Calculated properties

With optB88-vdW, we obtain for InGaAlSb3 (P3m1) a B_0 of 42 GPa.
Calculations on B2 ScAl with PET-OMat-S (machine-learned potential) yield a B_0 of 77 GPa.
With PET-OMat-S (machine-learned potential), we obtain for GeMoO5 (Pmn21) a B_0 of 155 GPa.
With PET-MAD-S 1.6 (machine-learned potential), we obtain for Rb2LiRhF6 (P-3m1) a B_0 of 30 GPa.
Calculations on Ru (Fm-3m) with PBE yield a B_0 of 311 GPa. Experiment gives Ru (hcp, P63/mmc) a bulk modulus of 320.8 GPa.
With PBE, we obtain for Mg3Zn3TeS2Se3 (P31m) a B_0 of 51 GPa.
With LDA, we obtain for Li3SbS4 (P-43m) a B_0 of 10 GPa.
Calculations on Hf3W2N5 (R-3m) with MACE-MPA-0 (machine-learned potential) yield a B_0 of 283 GPa.
Calculations on TiO2 (Fd-3m) with PBEsol yield a B_0 of 96 GPa. Measurements on TiO2 (tetragonal) find a bulk modulus of 210.2 GPa (single crystal, 293 K, Reuss value from single-crystal elastic constants).
With PET-MAD-S 1.6 (machine-learned potential), we obtain for GaAlSb2 (Cm) a B_0 of 50 GPa.
Calculations on CoCu (Pmm2) with PET-OMat-S (machine-learned potential) yield a B_0 of 170 GPa.
With PBE+D3(BJ), we obtain for cinnabar-type HgSe a B_0 of 28 GPa. In experiments on HgSe (zincblende, F-43m), the bulk modulus is 50 GPa.
With GFN1-xTB (tight binding), we obtain for Al2PAs (R3m) a B_0 of 68 GPa.
Calculations on Ti2Nb3CrN6 (Cm) with PET-OMat-S (machine-learned potential) yield a B_0 of 260 GPa.
Calculations on MgZnSi2O6 (R3) with LDA yield a B_0 of 219 GPa.
With PBE, we obtain for LuTe (Fm-3m) (with the lattice vectors of LuSe) a B_0 of 151 GPa.
Calculations on SiCO4 (P21) with SevenNet-0 (machine-learned potential) yield a B_0 of 54 GPa.
With PET-MAD-S 1.6+D3(BJ) (machine-learned potential), we obtain for AlBNP (P-6m2) a B_0 of 80 GPa.
Calculations on In3AlO6 (R3) with MACE-MPA-0 (machine-learned potential) yield a B_0 of 165 GPa.
Calculations on MgBr2 (R-3m) with LDA yield a B_0 of 25 GPa.
With PET-OMAD-S (machine-learned potential), we obtain for TaMoN2 (P3m1) a B_0 of 257 GPa.
With PET-OMAD-S+D3(BJ) (machine-learned potential), we obtain for In3Al4P3As4 (R3m) a B_0 of 71 GPa.
Calculations on cristobalite-type GeO2 (P41212) with r²SCAN yield a B_0 of 21 GPa. Experiment gives GeO2 (P42/mnm) a bulk modulus of 247 GPa (powder, diamond-anvil X-ray diffraction).
With MACE-MPA-0 (machine-learned potential), we obtain for PtCo3SiS2 (R-3m) a B_0 of 114 GPa.
With PBEsol, we obtain for CdTe a B_0 of 42 GPa. In experiments on CdTe (F-43m), the bulk modulus is 42 GPa (cubic ZnS type, mean cation polyhedral modulus, equals crystal's by symmetry).
Calculations on fcc Fe with PBE (remark: not the ground state) yield a B_0 of 212 GPa. When it is measured, the bulk modulus is 127 GPa (fcc, zero-pressure value from linear pressure fit, synchrotron X-ray diffraction).
Calculations on 1T-HfS2 with LDA yield a B_0 of 45 GPa. Experiment gives it a bulk modulus of 31.9 GPa.
With SevenNet-0 (machine-learned potential), we obtain for CoCuAl (P3m1) a B_0 of 147 GPa.
With PET-MAD-S 1.6 (machine-learned potential), we obtain for InAsAl2P4 (P3m1) a B_0 of 70 GPa.
Calculations on CuZn2O3 (Cm) with SevenNet-0 (machine-learned potential) yield a B_0 of 128 GPa.
Calculations on CaMnFeP2 (I-4m2) with PET-OMat-S (machine-learned potential) yield a B_0 of 83 GPa.
With PET-MAD-S 1.6 (machine-learned potential), we obtain for AgBiO2 (R-3m) a B_0 of 93 GPa.